First-principles data

| compound | symmetry | system | functional | result | expt. |
|---|---|---|---|---|---|
| Ba2ZrTiO6 | P4/mmm | -1% biaxial strain in the (001) plane | DFT-PBE | a-axis lattice constant 5.772 Å; c-axis length 4.187 Å; volumetric mass density 6.068 g/cm³; average nearest-neighbour interatomic distance 2.194 Å; minimum first-shell coordination distance d_min of Zr 2.094 Å; longest center-to-vertex distance in the Zr coordination polyhedron 2.105 Å | - |
| Mn4GaAlB4 | C2/m | +1.5% biaxial strain in the (010) plane | DFT-PBE | a-axis lattice constant 5.879 Å; b lattice parameter 5.640 Å; c-axis length 5.871 Å; volumetric mass density 6.339 g/cm³; average nearest-neighbour interatomic distance 2.028 Å; minimum first-shell coordination distance d_min of Ga 2.375 Å | - |
| CoAgAl2 | P4/mmm | +2% uniaxial strain along [001] | DFT-PBEsol | a-axis lattice constant 2.830 Å; c-axis length 6.832 Å; volumetric mass density 6.701 g/cm³; average nearest-neighbour interatomic distance 2.543 Å; minimum first-shell coordination distance d_min of Ag 2.830 Å; longest center-to-vertex distance in the Ag coordination polyhedron 2.834 Å | - |
| orthorhombic ordered Ta0.75Nb0.25S2 | Pmm2 | under biaxial strain of -1% in the (010) plane | PBE+D3(BJ) | a-axis lattice constant 3.265 Å; b lattice parameter 11.70 Å; c-axis length 5.665 Å; volumetric mass density 6.848 g/cm³; average nearest-neighbour interatomic distance 2.456 Å; minimum first-shell coordination distance d_min of Ta 2.449 Å | - |
| orthorhombic AgAuCu2 | Pmm2 | under biaxial strain of -1% in the (001) plane | DFT-PBEsol | a-axis lattice constant 2.723 Å; b lattice parameter 4.288 Å; c-axis length 4.875 Å; volumetric mass density 12.60 g/cm³; average nearest-neighbour interatomic distance 2.667 Å; minimum first-shell coordination distance d_min of Ag 2.672 Å | - |
| orthorhombic platinum silicide | Pnma | under biaxial strain of -2.4% in the (001) plane | DFT-r2SCAN | a-axis lattice constant 5.486 Å; b lattice parameter 3.527 Å; c-axis length 6.087 Å; volumetric mass density 12.59 g/cm³; average nearest-neighbour interatomic distance 2.410 Å; minimum first-shell coordination distance d_min of Pt 2.410 Å | PtSi (Pnma): a = 5.595, b = 3.603, c = 5.932 Å (diffraction, on the paper's own axes); unstrained PtSi (MnP type, Pnma): density 12.4 g/cm³ |
| tetragonal hafnium oxide | P42/nmc | under biaxial strain of +0.75% in the (001) plane | DFT (LDA) | a-axis lattice constant 3.554 Å; c-axis length 5.059 Å; volumetric mass density 10.94 g/cm³; average nearest-neighbour interatomic distance 2.058 Å; minimum first-shell coordination distance d_min of O 2.058 Å; longest center-to-vertex distance in the O coordination polyhedron 2.553 Å | unstrained HfO2 (phase not stated): density 10.2 g/cm³ |
| tetragonal Al5CoW2 | P4/mmm | - | DFT-PBEsol | a-axis lattice constant 3.736 Å; c-axis length 8.178 Å; volumetric mass density 8.169 g/cm³; average nearest-neighbour interatomic distance 2.642 Å; minimum first-shell coordination distance d_min of W 2.642 Å; longest center-to-vertex distance in the W coordination polyhedron 2.842 Å | - |
| orthorhombic CrCuK4S4 | I222 | under biaxial strain of -1% in the (001) plane | DFT-PBEsol | a-axis lattice constant 5.935 Å; b lattice parameter 6.509 Å; c-axis length 12.77 Å; volumetric mass density 2.695 g/cm³; average nearest-neighbour interatomic distance 2.641 Å; minimum first-shell coordination distance d_min of S 2.278 Å | - |
| monoclinic V3MoSe8 | C2/m | under biaxial strain of -0.8% in the (001) plane | DFT-PBEsol | a-axis lattice constant 10.75 Å; b lattice parameter 6.521 Å; c-axis length 6.250 Å; volumetric mass density 6.673 g/cm³; average nearest-neighbour interatomic distance 2.455 Å; minimum first-shell coordination distance d_min of Se 2.443 Å | - |
| trigonal bismuth triiodide | P-3 | under biaxial strain of +3.6% in the (0001) plane | PBE+D3(BJ) | a-axis lattice constant 7.779 Å; c-axis length 21.94 Å; volumetric mass density 5.109 g/cm³; average nearest-neighbour interatomic distance 3.101 Å; minimum first-shell coordination distance d_min of Bi 3.099 Å; longest center-to-vertex distance in the Bi coordination polyhedron 3.122 Å | unstrained BiI3 (P-3): a = 7.498, c = 20.676 Å (diffraction); unstrained BiI3 (trigonal, D0_5 type, R-3): density 5.778 g/cm³ |
| orthorhombic Sc4YN5 | Immm | under biaxial strain of -3% in the (001) plane | DFT-PBE | a-axis lattice constant 3.146 Å; b lattice parameter 4.473 Å; c-axis length 16.51 Å; volumetric mass density 4.845 g/cm³; average nearest-neighbour interatomic distance 2.225 Å; minimum first-shell coordination distance d_min of N 2.216 Å | - |